DFT results

MACE-MPA-0 (machine-learned potential) predicts that CdZn2WAs4 in I-42m (on the lattice of MgZn2WAs4) (remark: without LO-TO splitting) has a top zone-centre optical mode of 248 cm⁻¹.
PET-OMat-S (machine-learned potential) predicts that monoclinic Sn₂Si₃C₃ in Pm (remark: without LO-TO splitting) has a top zone-centre optical mode of 949 cm⁻¹.
PBEsol predicts that tetragonal CaMgZn₂In in I-4m2 (remark: without LO-TO splitting) has a top zone-centre optical mode of 237 cm⁻¹.
PBEsol predicts that orthorhombic PdCuS₂ in Pmna (remark: without LO-TO splitting) has a top zone-centre optical mode of 395 cm⁻¹.
SOGGA11 predicts that B3N2P in Imm2 (+1.2% biaxial strain in the (100) plane) (remark: without LO-TO splitting) has a top zone-centre optical mode of 961 cm⁻¹.
PBEsol gives tetragonal zinc gallium selenide in P-42m (remark: without LO-TO splitting) a top zone-centre optical mode of 276 cm⁻¹. Measurements on ZnGa2Se4 (alloy, I-42m) find a highest zone-centre phonon of 260.4 cm⁻¹ (room-temperature Raman).
r²SCAN gives trigonal Sn₄Ge₇Si in P3m1 ((0001) biaxial strain, ε = -1%) (remark: without LO-TO splitting) a top zone-centre optical mode of 365 cm⁻¹.
HSE06 gives RhPt5 in C2/m (+3.6% uniaxial strain along [100], other dimensions held) (remark: without LO-TO splitting) a top zone-centre optical mode of 190 cm⁻¹.
PBEsol predicts that tetragonal Au₅Li in P4/mmm (remark: without LO-TO splitting) has a top zone-centre optical mode of 390 cm⁻¹.
PBEsol gives AgHg2TlSe2S2 in Cm (remark: without LO-TO splitting) a top zone-centre optical mode of 251 cm⁻¹.
PET-MAD-S 1.6 (machine-learned potential) gives tetragonal LaGa₆Zn in P4/mmm (remark: without LO-TO splitting) a top zone-centre optical mode of 238 cm⁻¹.
PBEsol gives tetragonal Na₂AuPO₄ in I-42m (remark: without LO-TO splitting) a top zone-centre optical mode of 963 cm⁻¹.